DFT results

MACE-MPA-0 (machine-learned potential) predicts that rock salt yttrium monoselenide (-3% equibiaxial strain in (001)) has a lowest optical phonon at the zone centre (negative if imaginary) of 161.7 cm⁻¹.
EAM (force field) predicts that Mo₇W (space group P2/m) ((100) biaxial strain, ε∥ = +1.6%, ε⊥ = 0) has an energy relative to the unstrained cell of 15.09 meV/atom and a mean in-plane stress, positive in tension of 9.272 GPa.
Tersoff (force field) predicts that GeSi₉ (space group R3m) (+1% uniaxial deformation along [11̄00]) has a volume of 20.4 Å³ per atom.
PET-MAD-S 1.6+D3(BJ) (machine-learned potential) gives S₅Se₃W₄ (space group Cm) (+1% uniaxial deformation along [001]) a volume of 19.1 Å³ per atom.
DFT-LDA gives InO₆ScZn₃ (space group R3m) (remark: doubtful: it includes the strain energy of another functional's geometry) a formation energy of -2.08 eV per atom.
r2SCAN meta-GGA predicts that Ge₂MgN₄Sn (space group Cm) (at 10 GPa) has a computed smallest direct gap of 1.740 eV.
DFT (PBEsol) gives Na2SnTeO6 (space group R-3) an electron effective mass of 0.54 electron masses.
DFT-LDA predicts that NiAs-type molybdenum mononitride (remark: doubtful: it includes the strain energy of another functional's geometry) has a formation energy of -0.84 eV per atom. Measurements on MoN (phase not stated) find a formation enthalpy of -70 kJ/mol.
DFT (PBE) predicts that O₆SnSr₂Zr (space group P4/m) ((001) biaxial strain, ε∥ = +2%, ε⊥ = 0) has a hole mass (harmonic mean over directions) of 1.196 m_e.
DFT (PBEsol) gives HfTiN2 (space group P4/mmm) (+0.8% uniaxial strain along [110]) (remark: without LO-TO splitting) a highest zone-center phonon of 582 cm⁻¹.
DFT (PBE) gives AlAs₃GaIn₂P (space group R3m) a computed band gap of 0.00 eV.
DFT (PBE) gives PdAu (space group R-3m) a density of states within about 0.2 eV of the Fermi level of 0.631 states/eV per atom and a mean Fermi velocity of 5.241 10⁵ m/s.
CHGNet 0.3.0 (machine-learned potential) gives C16 NiZr₂ (space group I4/mcm) (-1.5% equibiaxial strain in (100)) a volume of 18.6 Å³ per atom. As measured, unstrained NiZr2 (I4/mcm) has a volume of 18.47 Å³/atom (diffraction).
DFT (PBEsol) predicts that AlGaO₆Sc₂ (space group R3) has a volume of 10.2 Å³ per atom.
HSE06 hybrid DFT predicts that Ga₂In₂SeTe₃ (space group Fmm2) (-3% equibiaxial strain in (100)) has a computed smallest direct gap of 0.742 eV.
PBE+D3(BJ) predicts that C₂GeSi (space group R3m) (at 2 GPa) has a change in volume of -23.34 %.
r2SCAN meta-GGA predicts that a sheet of SnSiSSe3 (+2.4% biaxial strain in its plane) has an energy relative to the unstrained cell of 13.51 meV/atom and a mean in-plane stress, positive in tension of 2.285 N/m.
DFT (PBE) gives hexagonal magnesium diboride (remark: without LO-TO splitting) a highest zone-center phonon of 689 cm⁻¹.
DFT (PBEsol) gives Zn2SSe (space group P3m1) (at 1 GPa) a volume of 20.5 Å³ per atom.
DFT-LDA gives AlGaIn₄N₆ (space group P3m1) a computed smallest direct gap of 0.365 eV.
revPBE gives aluminum arsenide a computed smallest direct gap of 2.071 eV. When it is measured, the smallest direct gap is 3.0 eV (298 K).
DFT-LDA predicts that Ba₂BiSbZn (space group Ima2) has a volume of 34.1 Å³ per atom.
DFT-LDA predicts that C₃GeHf₃Sn (space group P3m1) has a density of states within about 0.2 eV of the Fermi level of 0.286 states/eV per atom.
WC gives Cs₂S₂Zn (space group Ibam) (+4.5% equibiaxial strain in (001)) a computed band gap of 2.63 eV.
DFT (PBEsol) predicts that BiIO₂Sr (space group Cmcm) has a density of 6.728 g/cm³, a mean distance to the nearest neighbour of 2.528 Å, a lattice constant a of 5.850 Å, a lattice constant b of 13.40 Å, a lattice constant c of 5.737 Å and a mean distance from the I site to its 16 nearest neighbours of 3.789 Å. Measurements on it find a = 5.872, b = 13.534, c = 5.736 Å (diffraction, on the paper's own axes).
DFT-LDA gives SnWS2Se2 (space group Cm) a computed band gap of 0.00 eV.
DFT (PBEsol) gives RbLiS (space group P63/mmc) (on the lattice of KLiS) a mean distance to the nearest neighbour of 2.700 Å and a mean distance from the Rb site to its 12 nearest neighbours of 3.267 Å.
PET-MAD-S 1.6 (machine-learned potential) predicts that C₄CoSc₃ (space group Immm) (+4.5% equibiaxial strain in (001)) has an energy relative to the unstrained cell of 44.86 meV/atom and a mean in-plane stress, positive in tension of 13.88 GPa.
DFT (PBE) gives AuBi₂Mn₂Ni (space group R3m) a volume of 21.4 Å³ per atom.
CHGNet 0.3.0 (machine-learned potential) gives a nanosheet of molybdenum diselenide (biaxially strained in plane by +0.5%) (remark: without LO-TO splitting) a highest zone-center phonon of 281 cm⁻¹.
DFT (PBEsol) gives orthorhombic lithium copper vanadate ((010) biaxial strain, ε∥ = -4.5%, ε⊥ = 0) (remark: doubtful) a mean in-plane stress, positive in tension of -14.16 GPa.
rigid-ion Morse (force field) predicts that GeO₈Si₂Sn (space group P2/m) (+0.75% equibiaxial strain in (001)) has an energy relative to the unstrained cell of 1.487 meV/atom and a mean in-plane stress, positive in tension of 3.383 GPa.